First-principles data

ordered ZnS0.5Se0.5 (P3m1, trigonal) ((0001) plane strained biaxially by +2.4%, remaining dimensions unchanged) was studied in PBEsol (remark: doubtful), where its direction-averaged optical dielectric constant equals 6.806 and its zero-frequency electronic refractive index (directional average) equals 2.609. When unstrained SnO2 (P42/mnm) is measured, the refractive index is 2 (mean index). When unstrained SnO2 (rutile, P42/mnm) is measured, the electronic permittivity is 3.92 (low temperature). Within PBEsol, alpha-PbO2-type tin dioxide (Pbcn, orthorhombic) (+1% equibiaxial strain in (010)) (remark: doubtful) is found to have a direction-averaged optical dielectric constant of 4.915 and a zero-frequency electronic refractive index (directional average) of 2.217. In the lab, unstrained SiO2 (P41212) shows an electronic permittivity of 2.2 (along c). In the lab, unstrained SiO2 (cristobalite, P41212) shows a refractive index of 1.48 (average index). Within PBE, α-cristobalite silica (uniaxial [110] strain of +2%, laterally clamped) is found to have a direction-averaged optical dielectric constant of 2.198 and a zero-frequency electronic refractive index (directional average) of 1.482. Within LDA, KBiTe2 (R-3m) (remark: doubtful) is found to have a direction-averaged optical dielectric constant of 12.13 and a zero-frequency electronic refractive index (directional average) of 3.483. NaCu3O2 (R-3m, rhombohedral) was studied in PBEsol+D3(BJ), where its direction-averaged optical dielectric constant equals 6.066. When unstrained Li3N (P6/mmm) is measured, the refractive index is 2.12 (at 589 nm, only one index listed). Within PBEsol, Li3N (P6/mmm) (+1% biaxial strain in the (0001) plane) (remark: doubtful) is found to have a direction-averaged optical dielectric constant of 5.932 and a zero-frequency electronic refractive index (directional average) of 2.436. Experiment gives unstrained CdS (P63mc) an electronic permittivity of 5.26. Experiment gives unstrained CdS (greenockite, P63mc) a refractive index of 2.5. hexagonal cadmium sulfide (-2% uniaxial strain parallel to [11-20]) was studied in PBEsol (remark: doubtful), where its direction-averaged optical dielectric constant equals 6.294 and its zero-frequency electronic refractive index (directional average) equals 2.509. Within LDA, CsKCdSe2 (P-4m2, tetragonal) (remark: doubtful) is found to have a direction-averaged optical dielectric constant of 5.657 and a zero-frequency electronic refractive index (directional average) of 2.378. MgZnO2 (P3m1) (at 10 GPa) was studied in LDA, where its direction-averaged optical dielectric constant equals 3.712 and its zero-frequency electronic refractive index (directional average) equals 1.927. YAlGa2N4 (Pm, monoclinic) was studied in r²SCAN+D3(BJ), where its direction-averaged optical dielectric constant equals 5.689. When unstrained MgO (Fm-3m) is measured, the electronic permittivity is 2.945 and the refractive index is 1.736 (visible spectrum). Within PBE, magnesium oxide (Fm-3m, cubic) (+2.4% equibiaxial strain in (111)) is found to have a direction-averaged optical dielectric constant of 3.224, a zero-frequency electronic refractive index (directional average) of 1.795 and a signed birefringence (n_ε − n_ω) of -0.014. Within PBE, ordered GaP0.6As0.4 (R3m, rhombohedral) (remark: doubtful) is found to have a direction-averaged optical dielectric constant of 11.87 and a zero-frequency electronic refractive index (directional average) of 3.445. Within PBEsol, HfSiC2 (P6_3mc, hexagonal) ((0001) plane strained biaxially by +1.6%, remaining dimensions unchanged) (remark: doubtful) is found to have a direction-averaged optical dielectric constant of 12.48. Within LDA, chalcopyrite NaPN2 (I-42d, tetragonal) (-1.6% equibiaxial strain in (001)) is found to have a direction-averaged optical dielectric constant of 4.034, a zero-frequency electronic refractive index (directional average) of 2.008 and a signed birefringence (n_ε − n_ω) of 0.010. ordered AlAs0.75Sb0.25 (Pmm2, orthorhombic) (-0.8% equibiaxial strain in (100)) was studied in PBE (remark: doubtful), where its direction-averaged optical dielectric constant equals 10.39.